Within MACE-MPA-0+D3(BJ) (machine-learned potential), O3-lithium cobalt oxide is found to have a cell volume per atom of 8 Å3/atom. In experiments on it, the volume is 8.04 Å³/atom (298 K, diffraction). Within PBEsol, Mg4ZrGeO8 (C2/m) is found to have a calculated direct gap E_g,dir of 2.752 eV. B2 ZrZn was studied in PBEsol, where its average DOS within approximately ±0.2 eV of the Fermi level equals 0.280 states/eV per atom, its ⟨v_F⟩ equals 3.325 10⁵ m/s, its Voigt–Reuss–Hill shear modulus equals 49.72 GPa, its VRH-averaged elastic modulus E equals 130.8 GPa, its second-order elastic constant C11 equals 152.9 GPa and its second-order elastic constant C12 equals 100.8 GPa. Within PBE+D4, a sheet of In4TeSe2S is found to have a calculated electronic band gap of 1.3 eV.